rhombohedral TmNi2SbO6 (space group R3, rhombohedral) by r2SCAN+U → electron band mass 0.41 m0
BaAgAuTe2 (space group Cmme) by r2SCAN+rVV10 → principal component of the electric field gradient at the silver site 2.21 ×10²¹ V/m², asymmetry parameter of the electric field gradient at Ag 0.92, principal component of the electric field gradient at the barium site 2.48 ×10²¹ V/m², asymmetry parameter of the electric field gradient at Ba 0.96, magnitude of the Ba quadrupole coupling constant 14.1 MHz, max. NQR freq. (Ba) 8.09 MHz
Ce3SiN5 (space group I4/mcm) by r²SCAN → saturation magnetic polarisation Js 0.097 T, spin polarization at EF 81 %
hexagonal Hf4SnC3 (space group P6_3/mmc, hexagonal) by r²SCAN → incompressibility 184 GPa
tetragonal Ti5VPt2 (space group P-4m2, tetragonal) by r²SCAN → formation energy per atom -0.67 eV atom⁻¹
cubic Ti6Ni16Ge7 (space group Fm-3m, cubic) by r²SCAN → shear modulus 91.6 GPa, E 238 GPa, ν 0.30, ρ_calc 8.01 g/cc, modulus of hydrostatic compression 197 GPa, A^U 0.00
monoclinic C6H10Ba2O12S2 (space group P2_1/m, monoclinic) by r2SCAN+rVV10 → average volume per atom 11.2 Å3/atom; vs expt.: volume 11.31 Å³/atom (295 K, diffraction)
trigonal In3SI7 (space group P3m1, trigonal) by r2SCAN+rVV10 → formation energy per atom -0.62 eV atom⁻¹